Simulation summary

Formula & Space group & System & Method & Remark & Result & measured \\
\hline
CuCaO₂ & P4/mmm & uniaxial strain ε = +1.5% along [110] & HSE & - & calculated energy gap 0.00 eV & unstrained CuCaO2 (P4/mmm): band gap = 1.5 eV \\
InAgLaSr & F-43m & - & GGA-PBEsol & - & ΔEf -0.34 eV atom⁻¹ & - \\
BaSiN₂ & I-42d & (110) in-plane biaxial strain of +1.6% & GGA-PBEsol & without LO-TO splitting & top zone-centre optical mode 960 cm^-1 & - \\
Ga₃Sc₂N₅ & Imm2 & - & optB88-vdW & - & mh* (harmonic average over directions) 0.766 mₑ & - \\
Si₂STeSe₂ & Cm & - & DFT-LDA & doubtful: it includes the strain energy of another functional's geometry & ΔEf -0.33 eV atom⁻¹ & - \\
IrFeSi₈ & Cmmm & - & BEEF-vdW & - & density of states N(E) averaged over approximately EF ± 0.2 eV 0.301 states/eV per atom & - \\
6H-silicon carbide & P6₃mc & (0001) in-plane biaxial strain of +1.6% & WC & - & average volume per atom 10.7 Å³/atom & unstrained SiC (6-layer polytype, P63mc): volume = 10.36 Å³/atom (diffraction) \\
La₂O₃ (lanthana) & R-3c & - & AM05 & - & ΔEf -3.39 eV atom⁻¹ & La2O3 (A-type hexagonal, P-3m1): formation enthalpy = -1790 kJ/mol (298 K) \\
SnInAgTe₄ & I-4 & - & r²SCAN & - & softest optical mode frequency at q = 0 (negative if unstable) 40.39 cm^-1; κl,avg (300 K) 1.962 W m-1 K-1; 300 K lattice thermal conductivity (LTC) transverse to the c axis 1.899 W m-1 K-1; c-axis phonon thermal conductivity κph at T = 300 K 2.087 W m-1 K-1; direction-averaged lattice contribution to the thermal conductivity at 300 K with every element isotopically pure 1.979 W m-1 K-1 & - \\
Cu₂SnS₃ (dicopper tin trisulfide) & Imm2 & under an applied pressure of 12 GPa & DFT-LDA & - & average volume per atom 17.0 Å³/atom & Cu2SnS3 (Cc) at ambient pressure: volume = 20.06 Å³/atom (293 K, diffraction) \\
Ga₅P₂As₃ & I-4m2 & - & r²SCAN & - & average volume per atom 21.7 Å³/atom & - \\
Li2MgSnSe4 & P2/m & - & HSE & - & calculated Eg (direct) 0.966 eV; mh* (harmonic average over directions) 0.579 mₑ & Li2MgSnSe4 (orthorhombic diamond-like, Pmn21): band gap = 2.62 eV (powder, 300 K, UV-vis-NIR diffuse reflectance) \\
CaMg2Cd2 & I4/mmm & - & PET-OMat-S (machine-learned potential) & without LO-TO splitting & top zone-centre optical mode 237 cm^-1 & - \\
TiAg₃F₇ & Cm & - & GGA-PBEsol & without LO-TO splitting & top zone-centre optical mode 543 cm^-1 & - \\
D019 GaFe₃ & - & (10-10) in-plane biaxial strain of -0.8% & GGA-PBEsol & - & softest optical mode frequency at q = 0 (negative if unstable) 137.4 cm^-1 & - \\
MoHf₂ & I4/mmm & constrained to the Nb₂Mo lattice & vdW-DF-cx & - & density of states N(E) averaged over approximately EF ± 0.2 eV 1.335 states/eV per atom; Fermi-surface average of vF 3.683 10⁵ m/s & - \\
AlMg₂Zn₃Y₃La₃ & Imm2 & - & GGA-PBEsol & - & average volume per atom 25.2 Å³/atom & - \\
Ti2Fe3P2 & R3m & - & HSE & - & calculated Eg (direct) 1.970 eV & - \\
BN (boron nitride) & Fmm2 & [001], [100] shear strain component = +4.5% & DFT-LDA & - & strain-induced change in total energy 19.31 meV atom⁻¹; τ 15.68 GPa & - \\
CaBaLi₂As₂ & P-3m1 & - & MACE-MPA-0 (machine-learned potential) & - & average volume per atom 23.7 Å³/atom & - \\
Bi₄Te₃O₄ & Amm2 & - & r²SCAN & - & ρ_calc 8.723 g/cm3; average distance from each atom to its closest neighbor 2.498 angstrom; lattice parameter along the a axis 8.820 angstrom; b-axis length 3.989 angstrom; c-axis lattice parameter 13.88 angstrom; mean first-shell distance ⟨R⟩ for the Te site 3.220 angstrom & - \\
AlAsO4 & F-43m & - & PBE0-1/3 & - & softest optical mode frequency at q = 0 (negative if unstable) -102.9 cm^-1 & - \\
La₂Br₄ICl & Amm2 & under an applied pressure of 2 GPa & GGA-PBEsol & - & softest optical mode frequency at q = 0 (negative if unstable) 56.92 cm^-1; average high-frequency dielectric constant 5.110; long-wavelength refractive index n∞ averaged over polarisation directions 2.261 & - \\
In₂Zn₃O₆ & R3m & (0001) in-plane biaxial strain of +3% & r²SCAN & - & average volume per atom 13.1 Å³/atom & - \\
ZnHg₂MgSeTe₃ & Cm & - & r²SCAN & - & ρ_calc 6.275 g/cm3; average distance from each atom to its closest neighbor 2.651 angstrom; lattice parameter along the a axis 14.83 angstrom; b-axis length 4.478 angstrom; c-axis lattice parameter 7.706 angstrom; ∠(a, c) of the conventional cell 99.91 degrees & - \\
TiV2Ga4 & I4/mmm & - & r²SCAN & - & average volume per atom 14.7 Å³/atom & - \\
SnCdZnMgSe₄ & I-4 & - & GLLB-SC & doubtful & conduction-band effective mass 0.71 mₑ & - \\
K4SiGeP4 & I222 & -1% uniaxial strain along [001] & MGGAC & - & calculated Eg (direct) 2.170 eV & - \\
Zn₂HgBeMg₂Te₆ & C2 & [100], [010] shear strain component = +4.5% & GGA-PBEsol & - & strain-induced change in total energy 4.172 meV atom⁻¹; τ 1.010 GPa & - \\
Be₂HgCd₂S₅ & R3m & - & GGA-PBEsol & - & softest optical mode frequency at q = 0 (negative if unstable) 25.12 cm^-1 & - \\
SnZrO₄ & I4₁md & - & HSE & - & calculated Eg (direct) 4.122 eV & - \\
FeWF6 & Fm-3m & - & PET-OMat-S (machine-learned potential) & - & G_Hill 21.26 GPa; polycrystalline Young's modulus (Hill) 58.17 GPa; elastic stiffness coefficient c11 143.9 GPa; elastic stiffness coefficient c12 38.34 GPa; elastic stiffness coefficient c44 10.32 GPa; Poisson's ratio (Voigt–Reuss–Hill average) 0.368 & - \\